{"formula": "monoclinic Ni₂Pt₂SiGe₃", "sg": "Pm", "xc": "PBE", "E_f [eV atom⁻¹]": -0.41}
{"formula": "PbGeCO", "sg": "P3m1", "xc": "r²SCAN+rVV10", "E_f [eV atom⁻¹]": 0.39}
{"formula": "L21 AlRu₂Cr", "xc": "PBEsol", "remark": "not the ground state", "E_f [eV atom⁻¹]": -0.31}
{"formula": "rhombohedral Cd₂SnPb₂Se₅", "sg": "R3m", "xc": "PW91", "E_f [eV atom⁻¹]": -0.52}
{"formula": "HfTi2GeO8", "sg": "Cm", "xc": "SevenNet-0 (machine-learned potential)", "E_f [eV atom⁻¹]": -2.81}
{"formula": "tetragonal RbCsGe₂Br₆", "sg": "P4/mmm", "xc": "vdW-DF-cx", "remark": "doubtful: it includes the strain energy of another functional's geometry", "E_f [eV atom⁻¹]": -1.44}
{"formula": "triclinic W₂MnCsO₈", "sg": "P-1", "xc": "PBE+U", "E_f [eV atom⁻¹]": -2.15}
{"formula": "vanadium dioxide(B)", "xc": "revPBE", "remark": "doubtful: it includes the strain energy of another functional's geometry", "E_f [eV atom⁻¹]": -2.25, "expt.": "VO2 (P21/c): formation enthalpy -713.8 kJ/mol (298 K, Kubaschewski thermochemical tables)"}
{"formula": "SrCaVO4", "sg": "I4mm", "xc": "PBE", "remark": "doubtful: it includes the strain energy of another functional's geometry", "E_f [eV atom⁻¹]": -2.74}
{"formula": "monoclinic Sb₂Ga₂N₃As", "sg": "Cm", "xc": "PET-OMAD-S (machine-learned potential)", "E_f [eV atom⁻¹]": 0.05}
{"formula": "rhombohedral CdPbSSe", "sg": "R3m", "xc": "PET-OMAD-S (machine-learned potential)", "E_f [eV atom⁻¹]": -0.52}
{"formula": "trigonal Hf₂S₃Se", "sg": "P3m1", "xc": "PET-OMat-S+D3(BJ) (machine-learned potential)", "E_f [eV atom⁻¹]": -1.61}
{"formula": "rutile hafnium dioxide", "xc": "LDA", "remark": "doubtful: it includes the strain energy of another functional's geometry", "E_f [eV atom⁻¹]": -3.82, "expt.": "HfO2 (phase not stated): formation enthalpy -1094 kJ/mol, or -3.78 eV/atom"}
{"formula": "rock-salt ZrN", "sg": "Fm-3m", "xc": "PBEsol", "E_f [eV atom⁻¹]": -2.19, "expt.": "formation enthalpy -365.3 kJ/mol (298 K, NIST-JANAF thermochemical tables)"}
{"formula": "orthorhombic Al₃InP₂As₂", "sg": "I2₁2₁2₁", "xc": "PBEsol+D3(BJ)", "remark": "doubtful: it includes the strain energy of another functional's geometry", "E_f [eV atom⁻¹]": -0.36}
{"formula": "tetragonal Zn₂CaGe₂", "sg": "P4/nmm", "xc": "r2SCAN", "remark": "doubtful: it includes the strain energy of another functional's geometry", "E_f [eV atom⁻¹]": -0.37}
{"formula": "monoclinic InScO₃", "sg": "Cm", "xc": "PBEsol", "remark": "doubtful: it includes the strain energy of another functional's geometry", "E_f [eV atom⁻¹]": -2.54}
{"formula": "rhombohedral ZnPb₃SSe₃", "sg": "R3m", "xc": "LDA", "remark": "doubtful: it includes the strain energy of another functional's geometry", "E_f [eV atom⁻¹]": -0.35}
{"formula": "orthorhombic In₂Ni₅As", "sg": "Pbam", "xc": "PBE", "E_f [eV atom⁻¹]": -0.10}
{"formula": "hexagonal tin(IV) sulfide", "sg": "P6₃/mmc", "xc": "r²SCAN+D3(BJ)", "remark": "doubtful: it includes the strain energy of another functional's geometry", "E_f [eV atom⁻¹]": -0.28, "expt.": "SnS2 (trigonal, P-3m1): formation enthalpy -168 kJ/mol"}
{"formula": "tetragonal cesium hexafluorovanadate(V)", "sg": "P4₂/mcm", "xc": "PBE+U", "E_f [eV atom⁻¹]": -3.04}
{"formula": "orthorhombic Fe₂PtCo", "sg": "Pmmm", "xc": "PBEsol", "E_f [eV atom⁻¹]": -0.06}
{"formula": "monoclinic Cs₂O₆IBr", "sg": "Cm", "xc": "LAK", "remark": "doubtful: it includes the strain energy of another functional's geometry", "E_f [eV atom⁻¹]": -1.02}
{"formula": "La2CuVO6", "sg": "P4/mmm", "xc": "PBEsol", "E_f [eV atom⁻¹]": -2.65}